| Formula | Space group | Method | Calculated E_g [eV] | experiment |
|---|---|---|---|---|
| BiAsO3 | R3c | PBE0 | 4.2 | - |
| CsGe2Br5 | P1 | DD-RSH-CAM with spin-orbit coupling | 2.8 | - |
| ZnSnSb2 | I-42d | HSE06+D3 | 0.8 | band gap = 0.4 eV |
| Ba3IrN3 | P6_3/m | HSE | 0.0 | - |
| KNa4Ca4(AsO4)4F | I4/m | HSE | 5.6 | - |
| NbTcS4 | Pm | HSE06+D3 | 0.9 | - |
| Ga3Mo4Se10S | P321 | r2SCAN+rVV10 | 1.2 | - |
| Re5Si3 | I4/mcm | DFT-LDA | 0.0 | - |